First-principles data

According to PET-OMat-S (machine-learned potential), stannite SnHgCu2Se4 (biaxially strained by -2% in the (001) plane) has an average volume per atom of 25 Å³/atom. In experiments on unstrained SnHgCu2Se4 (I-42m), the volume is 24.25 Å³/atom (diffraction).

According to HSE, RuRh4 in R-3m has an average volume per atom of 13 Å³/atom.

At the vdW-DF2 level, Pd4NiCo in Amm2 shows an average volume per atom of 16 Å³/atom.

According to GGA-PBEsol, Cu6CaAs2 in P4/mmm has an average volume per atom of 15 Å³/atom.

According to r2SCAN+D3(BJ)-ATM, Y4La in I4/m has an average volume per atom of 34 Å³/atom.

At the PET-OMat-S (machine-learned potential) level, CrVTi3N5 in R3m (biaxially strained by +2% in the (0001) plane) shows an average volume per atom of 9 Å³/atom.

According to DFT-LDA, AuBaP in I-4m2 has an average volume per atom of 24 Å³/atom.

According to r²SCAN, Rb2TeSeS4 in P1 ([001] axis strained uniaxially by -2.4%) has an average volume per atom of 31 Å³/atom.

According to GGA-PBEsol, CoZr2Si2 in C2/m ([001] axis strained uniaxially by -1.5%) has an average volume per atom of 15 Å³/atom.

According to PET-MAD-S 1.6 (machine-learned potential), RbCaSbBr6 in P312 has an average volume per atom of 40 Å³/atom.

At the MACE-MPA-0 (machine-learned potential) level, Mg5Eu in F-43m shows an average volume per atom of 26 Å³/atom. In the lab, Mg5Eu (P63/mmc) shows a volume of 28.07 Å³/atom (diffraction).

According to r2SCAN+rVV10, Mo3S5Se in R3 has an average volume per atom of 19 Å³/atom.

According to TM, ZrTiIr6 in Fm-3m (-1.6% uniaxial strain along [001]) has an average volume per atom of 15 Å³/atom.

At the SOGGA level, AuPdTi in I4mm ([110] axis strained uniaxially by -1%) shows an average volume per atom of 15 Å³/atom.

At the GGA-PBEsol level, LaGaAsBi in C222_1 (pressurized to 1 GPa) shows an average volume per atom of 25 Å³/atom.

According to HSE06+D3(BJ), Pt3TaSe8 in C2/m ([001] axis strained uniaxially by +1.6%) has an average volume per atom of 20 Å³/atom.

According to GGA-PBEsol, C54-titanium disilicide has an average volume per atom of 14 Å³/atom. In experiments on TiSi2 (Fddd), the volume is 14.14 Å³/atom (diffraction).

According to PBEsol+D3, Na2BrI in P4/mmm has an average volume per atom of 29 Å³/atom.

According to HSE, ZnCdSSe in P6_3mc (biaxially strained by +2% in the (10-10) plane) has an average volume per atom of 25 Å³/atom.

According to GGA-PBE, Fe4Ba2P3Sb in Amm2 has an average volume per atom of 19 Å³/atom.

At the MACE-MPA-0 (machine-learned potential) level, Ti4C2PSe in P-6m2 shows an average volume per atom of 13 Å³/atom.

According to GGA-PBEsol, Cd6Zn3MgS2Te8 in P1 has an average volume per atom of 30 Å³/atom.

At the SevenNet-0 (machine-learned potential) level, CrB2 in R-3m (-1.2% biaxial strain in the (10-10) plane) shows an average volume per atom of 8 Å³/atom. When unstrained CrB2 (P6/mmm) is measured, the volume is 7.82 Å³/atom (diffraction).

According to MS2, rhodium aluminide in P2_13 has an average volume per atom of 14 Å³/atom.